DFT results

According to PBEsol, Mg3Pd4Al2 (P-3m1) has a B_0 of 114 GPa.
According to HSEsol, Ba1 Mg3 O6 Sr2 (C2) has a B_0 of 94 GPa.
At the PBEsol level, Co2 Fe1 Mn1 (I-4m2) (remark: doubtful) shows a B_0 of 197 GPa.
According to MACE-MPA-0 (machine-learned potential), Fe1 Mn1 O8 Ti3 (Cm) (remark: not the ground state) has a B_0 of 134 GPa.
According to PBEsol, La2 Pt1 Sn2 (C2/m) has a B_0 of 79 GPa.
At the MACE-MPA-0 (machine-learned potential) level, chalcopyrite ZnSnSb2 shows a B_0 of 45 GPa. As measured, it has a bulk modulus of 52.6 GPa (polycrystal, from pulse-echo speeds of sound extrapolated to zero porosity).
At the r²SCAN level, Al4 Co1 Pt3 (Im-3m) shows a B_0 of 195 GPa.
At the PBEsol level, Hf1 In2 Ti1 Zr8 (C2/m) shows a B_0 of 103 GPa.
According to PBEsol, B1 In2 P3 (I-4m2) has a B_0 of 87 GPa.
At the PET-OMat-S (machine-learned potential) level, Al3 Ni2 Pd1 Zr3 (P-62m) shows a B_0 of 128 GPa.
At the HSE06 level, Ba1 Bi2 (I4_1/amd) shows a B_0 of 39 GPa.
At the PBEsol level, La4 P1 Pd1 S2 (P2/m) shows a B_0 of 80 GPa.
At the SevenNet-0 (machine-learned potential) level, Mg1 Sr2 Zn1 (R3m) shows a B_0 of 24 GPa.
At the MACE-MPA-0+D3(BJ) (machine-learned potential) level, K3Rb5Pd4S4Se4 (P1) shows a B_0 of 31 GPa.
According to SevenNet-0 (machine-learned potential), Hf2CrSi2 (P4/mbm) (remark: doubtful: the cell is unstable against strain in DFT) has a B_0 of 157 GPa.
At the MACE-MPA-0 (machine-learned potential) level, Ba2 Ge3 La2 Si1 (Cm) shows a B_0 of 36 GPa.
According to SevenNet-0 (machine-learned potential), Ga2 Pt3 Sr1 (P6/mmm) has a B_0 of 132 GPa.
According to rVV10, Pt2Te2Se5S3 (P1) has a B_0 of 34 GPa.
According to PET-OMat-S (machine-learned potential), Co1 Hf6 In2 (P-62m) has a B_0 of 103 GPa.
According to r²SCAN, ZnCdHgO3 (C2/m) has a B_0 of 95 GPa.
According to PBEsol, Br1 Cl1 Cs1 K1 O8 (R3m) has a B_0 of 15 GPa.
According to MACE-MPA-0 (machine-learned potential), Ge1 Si5 V2 W1 (C2) has a B_0 of 230 GPa.
According to PBEsol, NbPd8 (I4/mmm) has a B_0 of 212 GPa.
At the MACE-MPA-0 (machine-learned potential) level, Co1 Fe4 Zr5 (P4/mmm) shows a B_0 of 129 GPa.